DFT results

compound	symmetry	experiment	functional	remark	ω<sub>max</sub>(Γ) [1/cm]
Y<sub>3</sub>BiO<sub>6</sub>	Ia-3, no. 206	-	r²SCAN	without LO-TO splitting	566
MgBe<sub>2</sub>Cl<sub>6</sub>	P2<sub>1</sub>/c, no. 14	-	r2SCAN+rVV10	without LO-TO splitting	698
LiAuSe	Cmme	-	r2SCAN+rVV10	without LO-TO splitting	348
LiPb<sub>2</sub>InSe<sub>4</sub>	C2/m, no. 12	-	r2SCAN+rVV10	without LO-TO splitting	208
scandium orthoaluminate	R3m, no. 160	-	r²SCAN	without LO-TO splitting	684
yttrium orthoscandate	R3c, no. 161	-	r²SCAN	without LO-TO splitting	649
Ba<sub>2</sub>PbZrO<sub>6</sub>	P4/mbm, no. 127	-	r²SCAN	without LO-TO splitting	759
Cs8Ta7SbF48	R3	-	r²SCAN	without LO-TO splitting	688
Ba<sub>2</sub>ZrTiS<sub>6</sub>	I4/m, no. 87	-	r2SCAN+rVV10	without LO-TO splitting	433
BaZrGe<sub>3</sub>O<sub>9</sub>	P-6c2, no. 188	highest zone-centre phonon 908 cm⁻¹ (powder, Raman)	r²SCAN	without LO-TO splitting	922
hexagonal barium dibromide	-	-	r2SCAN+rVV10	without LO-TO splitting	145
Na<sub>4</sub>CdSb<sub>2</sub>	R-3m, no. 166	-	r2SCAN+rVV10	without LO-TO splitting	223
Ba2LaTaO6	C2/m	-	HSE06	without LO-TO splitting	793
B2CsO6Ta	R-3m	-	r²SCAN	without LO-TO splitting	1232
Cs2SrGeO4	Pmn21	-	r²SCAN	without LO-TO splitting	785
dilithium peroxide	Cmce, no. 64	Li2O2 (P63/mmc): highest zone-centre phonon 790 cm⁻¹ (powder, Raman)	r²SCAN	without LO-TO splitting	916